{"formula": "Ag2Mo3O16Te3", "sg": "#5", "xc": "SevenNet-l3i5 (machine-learned potential)", "atomic volume [Å³ per atom]": 14.9, "measured": "volume 14.22 Å³/atom (293 K, diffraction)"}
{"formula": "D0a Cu3Ti", "case": "-1% uniaxial strain along [010]", "xc": "r2SCAN meta-GGA", "atomic volume [Å³ per atom]": 12.6}
{"formula": "Cu2RhSc", "sg": "#139", "xc": "PET-OMat-S (machine-learned potential)", "atomic volume [Å³ per atom]": 14.3}
{"formula": "Pd4Se", "sg": "P-421c", "case": "+3.6% uniaxial strain along [001]", "xc": "r2SCAN meta-GGA", "atomic volume [Å³ per atom]": 15.9}
{"formula": "Ni5Sb", "sg": "#65", "xc": "HSE06 hybrid DFT", "atomic volume [Å³ per atom]": 11.8}
{"formula": "zinc-blende indium(III) antimonide", "sg": "#216", "case": "+1.5% biaxial strain in the (111) plane", "xc": "r2SCAN meta-GGA", "atomic volume [Å³ per atom]": 36.0, "measured": "unstrained InSb (F-43m): volume 34.12 Å³/atom (diffraction)"}
{"formula": "AlGa3NPSb2", "sg": "#6", "xc": "DFT (PBEsol)", "atomic volume [Å³ per atom]": 20.6}
{"formula": "C", "sg": "Fd-3m", "xc": "AFQMC", "atomic volume [Å³ per atom]": 5.6, "measured": "volume 5.67 Å³/atom (303 K, diffraction)"}
{"formula": "GeSi3WZr", "sg": "#99", "xc": "r2SCAN+SOC", "atomic volume [Å³ per atom]": 15.3}
{"formula": "antifluorite lithium telluride", "xc": "PET-MAD-S 1.6 (machine-learned potential)", "atomic volume [Å³ per atom]": 22.8, "measured": "volume 22.93 Å³/atom (diffraction)"}
{"formula": "GeMg2Se4", "sg": "#227", "case": "at 4.5 GPa", "xc": "TM", "atomic volume [Å³ per atom]": 21.3}
{"formula": "AuGaZr2", "sg": "#139", "xc": "DFT (PBEsol)", "atomic volume [Å³ per atom]": 18.6}
{"formula": "SrPdSb", "sg": "Cmcm", "xc": "vdW-DF2", "atomic volume [Å³ per atom]": 30.0}
{"formula": "CdMg2O3", "sg": "#164", "case": "at 6 GPa", "xc": "r2SCAN meta-GGA", "atomic volume [Å³ per atom]": 10.2}
{"formula": "Pd3Si3Ti2Zr", "sg": "#156", "xc": "SCAN+rVV10", "atomic volume [Å³ per atom]": 17.1}
{"formula": "Br6CaLi2Mg", "sg": "#146", "xc": "DFT-LDA", "atomic volume [Å³ per atom]": 24.1}